Computed values

| formula | symmetry | system | theory | remark | highest-frequency Γ mode without LO–TO splitting [1/cm] | observed |
|---|---|---|---|---|---|---|
| HgMg3S2Te2 | R3m, #160 | - | GGA-PBEsol | without LO-TO splitting | 358 | - |
| Nb-Cu-Ni compound NbCuNi6 | Cmmm, #65 | pressurized to 8 GPa | GGA-PBEsol | without LO-TO splitting | 302 | - |
| Al2S2BrI | Pmm2 | - | r²SCAN+D4 | without LO-TO splitting | 406 | - |
| monoclinic hafnia | - | - | r²SCAN | without LO-TO splitting | 782 | highest zone-centre phonon = 773 cm⁻¹ (Raman scattering) |
| Cd2Be2S3Se | R3m | - | GGA-PBEsol | without LO-TO splitting | 611 | - |
| La2FeAlO6 (lanthanum iron aluminum oxide) | I4/m, #87 | (001) plane strained biaxially by +3% | SevenNet-0 (machine-learned potential) | not the ground state; without LO-TO splitting | 682 | - |
| Cu-Ni-Co compound CuNi2Co3 | P4/mmm, #123 | in the unit cell of PtNi2Co3 | r²SCAN | without LO-TO splitting | 241 | - |
| Pb3MgSnTe5 (lead magnesium tin telluride) | R3m, #160 | - | GGA-PBEsol | without LO-TO splitting | 198 | - |
| Sr2Au | Fm-3m | - | PET-OMAD-S (machine-learned potential) | without LO-TO splitting | 129 | - |
| Ge13C | I-4m2 | +2% biaxial strain in the (001) plane, other dimensions held | PET-OMAD-S (machine-learned potential) | without LO-TO splitting | 445 | - |
| HfZrS4 (hafnium zirconium sulfide) | P2/m, #10 | under uniaxial strain of -3% in the [010] direction | rVV10 | without LO-TO splitting | 335 | - |
| Na2CuAsSe4 | I-42m, #121 | in the unit cell of Na2CuAsS4 | r²SCAN | without LO-TO splitting | 313 | - |